DFT results

- SrSnF6 in Fm-3m: DFT (LDA) computed minimum vertical band gap 5.606 eV
- francium astatide (FrAt) in Pm-3m, (110)-oriented surface, slab thickness = 16.5 Å: hybrid DFT (HSE06) computed minimum vertical band gap 3.250 eV
- CsTl2NbTe4(100) surface in I-42m, slab thickness = 16.4 Å: hybrid DFT (HSE06) computed minimum vertical band gap 1.941 eV
- Na4SnSe4(101) surface in P-42_1c, slab thickness = 10.8 Å: hybrid DFT (HSE06) computed minimum vertical band gap 2.706 eV
- Ca2HgBr6 in C2/m: HSE12s+SOC computed minimum vertical band gap 3.275 eV
- TlSe-type KInS2(100) surface, slab thickness = 15.4 Å: MGGAC computed minimum vertical band gap 3.424 eV
- germanium monosulfide (GeS) in P6_3mc, nanosheet, thickness 1 layer: HISS computed minimum vertical band gap 3.835 eV [measured: bulk GeS (Pnma): smallest direct gap = 1.7 eV (single crystal, 20 K, photoreflectance)]
- LuWO4 in P2/c, (010) surface, 11.0 Å film: HSE03 (remark: doubtful) computed minimum vertical band gap 0.449 eV
- KRhSe2(10-10) surface in P-3m1, slab thickness = 13.2 Å: GW (G0W0 from PBEsol) computed minimum vertical band gap 1.307 eV
- TlCdSb, thin film exposing the (010) face, thickness: approx. 10 Å: hybrid DFT (HSE06) computed minimum vertical band gap 0.751 eV
- SiSn(100) surface in Pmna, H-capped slab of thickness 4.2 Å: HSEsol+SOC computed minimum vertical band gap 2.261 eV
- La5PAs4(100) surface in Immm, slab thickness = 4.3 Å: HSE03+SOC computed minimum vertical band gap 1.309 eV
- Rb4Au2O in C2/m: DFT-PBEsol computed minimum vertical band gap 0.723 eV
- Hg3ZnS4, thin film exposing the (010) face, thickness t ≈ 8 Å (ordered-cell indices), Te substitution at the outermost S sites: hybrid DFT (HSE06) computed minimum vertical band gap 1.678 eV
- NaClF2 in R-3m, (10-10) surface, 6.5 Å film: hybrid DFT (HSE06) computed minimum vertical band gap 3.730 eV
- low cristobalite (silica), (001)-oriented surface, slab thickness = 8.8 Å: GW (G0W0 from r2SCAN) computed minimum vertical band gap 7.786 eV [measured: bulk SiO2 (P42/mnm): optical gap = 8.75 eV (single crystal, 290 K, optical absorption threshold)]